First-principles data

With r²SCAN+D3(BJ)-ATM+SOC, we obtain for a chlorine substitutional on selenium (3-fold site) in laitakarite (Bi4Se3) (1-in-12 replacement) a substitution energy of -0.46 eV.
Calculations on a neutral F vacancy (2-fold site) in K2ZnF4 (I4/mmm) (35-atom cell) with DFT (r2SCAN) yield a total magnetization of the cell of 1 μB and a largest single-site spin moment (m_max) of 0.115 μB.
Calculations on the (110) facet of In2Te (C2/m, #12) (d_slab = 8.2 Å) with DFT (r2SCAN) yield an IP of 4.53 eV.
Calculations on SrScHfPt2 (I-4m2, #119) with DFT-PBEsol yield an average DOS within approximately ±0.2 eV of the Fermi level of 0.861 states/eV per atom, a G_Hill of 29.39 GPa, a modulus of elasticity (Hill average) of 80.28 GPa, an elastic modulus C11 of 134.0 GPa, an elastic modulus C12 of 88.80 GPa and an elastic modulus C13 of 80.89 GPa.
Calculations on the (100) facet of MnPdNiGa (I-4m2, #119) (d_slab = 3.8 Å) with r²SCAN+SOC yield a net magnetic moment μ of 1.15 μ_B/atom.
With hybrid DFT (HSE06), we obtain for a neutral selenium-site vacancy (site 3 of 3) in ordered WS0.5Se1.5 (Imm2, #44) (24-atom simulation cell, with respect to the elemental phases) (remark: doubtful: it includes the strain energy of another functional's geometry) a formation energy E_f of 3.04 eV.
With TASK, we obtain for Mg2Hf2Pt3 (Cm, #8) a computed band gap E_g of 0.00 eV.
With hybrid DFT (HSE06), we obtain for the (100) surface of BaMg2As2 (I4/mmm) (4.3 Å film) an EA of 2.29 eV.
With DFT (r2SCAN), we obtain for Pb substituting for Ti (site 2 of 2) in Th2S3-type Ti2O3 (Pnma) (1 in 16) a substitution energy of 8.06 eV.
With TM, we obtain for Ta substituting for W (site 2 of 2) in TiW2NbO8 (Pmm2) (1 in 4) an average DOS within approximately ±0.4 eV of the Fermi level of 0.439 states/eV per atom.
With r²SCAN+D3(BJ), we obtain for Th2S2SeH2 (R-3m, #166) a lattice parameter a of 4.020 Å, a c of 30.70 Å, a mass per unit volume of 7.062 g/cc, an avg. NN distance r_NN of 2.552 Å and a mean layer spacing of 10.23 Å.
With r²SCAN+D3(BJ)-ATM, we obtain for a beryllium substitutional on silicon in MgCu2SiS4 (Pmn2_1, #31) (1-in-4 replacement) a computed largest gap near E_F of 2.456 eV and a computed E_LUMO − E_HOMO of 0.000 eV. In experiments on undoped MgCu2SiS4 (Pmn21), the band gap is 3.2 eV (powder, UV/Vis/NIR diffuse reflectance).